Simulation summary

crystal & space group & system & theory & remark & result & experimental value \\
\hline
Ga$_{2}$Al$_{4}$PAs$_{5}$ & Cm & substitutional Sb impurity at the As site (site 1 of 5), 1 in 15 & DFT-PBEsol & - & theoretical widest band gap in the vicinity of the Fermi level 0.866 eV; theoretical E$_{LUMO}$ − E$_{HOMO}$ 0.866 eV & - \\
GeSiO$_{4}$ & P-42$_{1}$m & - & r²SCANh & - & theoretical widest band gap in the vicinity of the Fermi level 4.627 eV; theoretical E$_{LUMO}$ − E$_{HOMO}$ 4.627 eV & - \\
GaN & - & neutral interstitial H, 36-atom cell & DFT (LDA) & - & theoretical widest band gap in the vicinity of the Fermi level 1.863 eV; theoretical E$_{LUMO}$ − E$_{HOMO}$ 0.000 eV & undoped GaN (wurtzite, P63mc): band gap = 3.4 eV (at Γ) \\
CaMoO4 & I41/a & Ta substituting for Mo, 10% Ta & DFT-PBE & - & theoretical widest band gap in the vicinity of the Fermi level 3.277 eV; theoretical E$_{LUMO}$ − E$_{HOMO}$ 0.000 eV & undoped CaMoO4 (tetragonal scheelite, I41/a): band gap = 3.79 eV (powder, UV-vis diffuse reflectance) \\
In3Al2P3As2 & Cm & neutral P-on-In antisite (site 2 of 3), 30-atom cell & DFT (r2SCAN) & - & theoretical widest band gap in the vicinity of the Fermi level 0.585 eV; theoretical E$_{LUMO}$ − E$_{HOMO}$ 0.585 eV & - \\
Cd5Zn3S4Se4 & Cm & Ga substituting for Cd (site 1 of 5), 10% Ga & DFT-PBEsol & - & theoretical widest band gap in the vicinity of the Fermi level 0.498 eV; theoretical E$_{LUMO}$ − E$_{HOMO}$ 0.000 eV & - \\
MgCdSn$_{2}$O$_{6}$ & R3 & substitutional Sb impurity at the Cd site, 1 in 4 & DFT-PBE & - & theoretical widest band gap in the vicinity of the Fermi level 1.213 eV; theoretical E$_{LUMO}$ − E$_{HOMO}$ 0.000 eV & - \\
Al$_{2}$B$_{3}$N$_{5}$ & R3m & substitutional Ge impurity at the Al site (site 2 of 2), 1 in 8 & HSE06+D3(BJ) & - & theoretical widest band gap in the vicinity of the Fermi level 3.568 eV; theoretical E$_{LUMO}$ − E$_{HOMO}$ 0.000 eV & - \\
Hf$_{3}$ZrS$_{8}$ & P-3m1 & - & hybrid DFT (HSE06) & - & theoretical widest band gap in the vicinity of the Fermi level 1.622 eV; theoretical E$_{LUMO}$ − E$_{HOMO}$ 1.622 eV & - \\
phoenicochroite (CrPb$_{2}$O$_{5}$) & - & - & DFT-PBE & - & theoretical widest band gap in the vicinity of the Fermi level 1.897 eV; theoretical E$_{LUMO}$ − E$_{HOMO}$ 1.897 eV & CrPb2O5 (C2/m): band gap = 2.2 eV (film, spectral photoconductivity) \\
MgZn$_{3}$S$_{2}$Se$_{2}$ & P3m1 & - & TPSS & - & theoretical widest band gap in the vicinity of the Fermi level 1.790 eV; theoretical E$_{LUMO}$ − E$_{HOMO}$ 1.790 eV & - \\
MgZnO2 & R-3m & neutral Mg-on-Zn antisite, 32-atom cell & DFT-PBE & - & theoretical widest band gap in the vicinity of the Fermi level 2.225 eV; theoretical E$_{LUMO}$ − E$_{HOMO}$ 2.225 eV & Mg0.5Zn0.5O (alloy): band gap = 4.5 eV (film) \\
WMoS$_{2}$Se$_{2}$ & P1 & neutral S-on-Se antisite defect (site 4 of 4), 24-atom cell & r²SCAN+D3(BJ) & - & theoretical widest band gap in the vicinity of the Fermi level 0.869 eV; theoretical E$_{LUMO}$ − E$_{HOMO}$ 0.869 eV & WMoS2Se2 (alloy, P63/mmc): optical gap = 1.74 eV (nanostructure, UV-Vis absorbance) \\
MoSSe & Cm & neutral S vacancy (site 1 of 3), 27-atom cell & PBE+D3(BJ) & doubtful & theoretical widest band gap in the vicinity of the Fermi level 0.403 eV & MoSSe (P3m1): band gap = 1.96 eV (film, 1 layer, 13 K, scanning tunnelling spectroscopy) \\
Cu2GaAlO4 & P-3m1 & under -3% of biaxial strain in the (0001) plane & r²SCANh & - & theoretical widest band gap in the vicinity of the Fermi level 2.652 eV; theoretical E$_{LUMO}$ − E$_{HOMO}$ 2.652 eV & unstrained CuAl0.5Ga0.5O2 (alloy, R-3m): band gap = 2.84 eV (optical absorption) \\
6H-SiC & P63mc & Al substituting for Si (site 3 of 3), 1 in 24 & DFT-PBE & - & theoretical widest band gap in the vicinity of the Fermi level 1.865 eV; theoretical E$_{LUMO}$ − E$_{HOMO}$ 0.000 eV & undoped SiC (6H, P63mc): band gap = 3.0 eV (indirect) \\